DFT results

At the r²SCAN+U level, CrVF6 (space group R-3) (at 300 K) shows a frequency below which heat is carried (50%) of 86 cm-1 and a frequency below which heat is carried (90%) of 260 cm-1.
At the r2SCAN level, LiY3Si2O8F2 (space group C2/c) shows a static permittivity of 12.3.
According to r²SCAN + SOC, conduction electrons in YSbF8 (space group P21/m) has a highest power factor over relaxation time (300 K) of 3.9 ×10¹⁰ W/(m K² s), a highest power factor over relaxation time (600 K) of 10 ×10¹⁰ W/(m K² s) and a highest power factor over relaxation time (900 K) of 17 ×10¹⁰ W/(m K² s).
At the r2SCAN level, Sr2Pt3O9 (space group I23) (at 600 K) shows a median free path (heat carriers) of 25 nm, a median speed (heat carriers) of 2.4 km/s and a median lifetime (heat carriers) of 9.6 ps.
At the r2SCAN level, HoPd2Ge2 (space group I4/mmm) shows a phonon-limited resistivity at 300 K of 21.0 μΩ cm.
According to r²SCAN + SOC, conduction electrons in K2Sn(NH2)6 (space group R-3) has a Seebeck coefficient at 600 K (doping 1e+18 per cm³) of -482 μV/K, a Seebeck coefficient at 600 K (doping 1e+19 per cm³) of -287 μV/K and a Seebeck coefficient at 600 K (doping 1e+20 per cm³) of -116 μV/K.
According to r²SCAN+rVV10, mitrofanovite Pt3Te4 (remark: without LO-TO splitting) has a top optical phonon of 178 cm-1. Experiment gives Pt3Te4 (R-3m) a highest zone-centre phonon of 187.2 cm⁻¹ (film, Raman).
At the r²SCAN+rVV10 level, Ga3AsTeSe2 (space group Cm) (at 300 K) shows a lattice thermal conductivity of 7.1 W/(m K), an isotopically pure lattice thermal conductivity of 7.3 W/(m K), a lattice thermal conductivity in 100 nm grains of 4.3 W/(m K), a lattice thermal diffusivity of 4.6 mm²/s, an isochoric heat capacity of 1.54 MJ/(m³ K) and a heat capacity weighted anharmonic linewidth percent of frequency of 0.86.
At the r²SCAN+rVV10 level, BaMg2Bi2 (space group P-3m1) (at 300 K) shows a lattice thermal conductivity (a) of 7.4 W/(m K), a lattice thermal conductivity (b) of 7.4 W/(m K) and a lattice thermal conductivity (c) of 6.8 W/(m K).
According to r2SCAN, La2InGaO6 (space group P21/c) (at 300 K) has a cubic forces at classical thermal displacements percent of harmonic of 16, a four phonon percent of heat carrying phonons scattering of 6 and a tunnelling percent of conductivity of 12.
At the r²SCAN + SOC level, conduction electrons in Ca2Sc2Si2O (space group I4/mmm) (remark: The undoped crystal's own electrons and holes change the coefficient by 10 μV/K or more up to 10²⁰ per cm³ at 300 K, up to 10²¹ at 600 K and up to 10²¹ at 900 K, and the second set's often at heavier doping and lower temperature too. Those values hang on the overlap, and on giving electrons and holes the same relaxation time. r2SCAN can close a real gap) shows a highest power factor over relaxation time (300 K) of 2.7 ×10¹⁰ W/(m K² s), a highest power factor over relaxation time (600 K) of 4.4 ×10¹⁰ W/(m K² s) and a highest power factor over relaxation time (900 K) of 5.8 ×10¹⁰ W/(m K² s).
According to r2SCAN, Gd2ReO5 (space group P4/n) has a rms displacement at 298 K (Gd, c) of 0.068 Å, a rms displacement at 298 K (Gd, perpendicular to c) of 0.068 Å, a rms displacement at 298 K (Re, c) of 0.054 Å, a rms displacement at 298 K (Re, perpendicular to c) of 0.061 Å, a rms displacement at 298 K (O, c) of 0.087 Å and a rms displacement at 298 K (O, perpendicular to c) of 0.078 Å.